When SrScPd$_{2}$Al$_{4}$ (Amm2) is calculated with r²SCAN, the atomic volume is 19.3 Å³/atom. We ran r²SCAN on Rb$_{2}$(O$_{2}$)F$_{2}$ (P2$_{1}$/c) and found that its atomic volume is 22.2 Å³/atom. We ran r²SCAN on RbScO$_{2}$ (P6$_{3}$/mmc) and found that its atomic volume is 14.6 Å³/atom. Experiment gives it a volume of 14.63 Å³/atom (diffraction). We ran r²SCAN on VFe$_{14}$Al (Cmmm) and found that its atomic volume is 11.9 Å³/atom. When Zr$_{2}$FeIr$_{3}$Si$_{4}$ (P-4m2) is calculated with r²SCAN, the atomic volume is 15.4 Å³/atom. When LaRuGe2Si (I4mm) is calculated with r²SCAN, the atomic volume is 19.3 Å³/atom. When CrO(PO4) (P-1) is calculated with r²SCAN+U+rVV10, the atomic volume is 12.2 Å³/atom. When Zr$_{4}$Fe (I4/m) is calculated with r²SCAN, the atomic volume is 20.5 Å³/atom. We ran r²SCAN on Ag$_{10}$In$_{6}$Ga (P-31m) and found that its atomic volume is 19.8 Å³/atom. When Na$_{5}$Sr$_{3}$ (P4/mmm) is calculated with r²SCAN, the atomic volume is 44.9 Å³/atom. We ran r²SCAN on TlBa$_{3}$IrO$_{6}$ (R-3c) and found that its atomic volume is 16.4 Å³/atom. We ran r²SCAN on Sc$_{5}$MgRh$_{4}$ (P4/mmm) and found that its atomic volume is 17.9 Å³/atom. We ran r²SCAN+rVV10 on Ba$_{3}$TaP$_{3}$O (Pnma) and found that its atomic volume is 30.0 Å³/atom. When Ti$_{3}$Ni$_{3}$Pt$_{2}$ (Pmmm) is calculated with r²SCAN, the atomic volume is 13.5 Å³/atom. We ran r²SCAN+rVV10 on ThTeS (Pnma) and found that its atomic volume is 26.3 Å³/atom. We ran r²SCAN+rVV10 on AuSn$_{2}$Se (R-3m) and found that its atomic volume is 23.8 Å³/atom.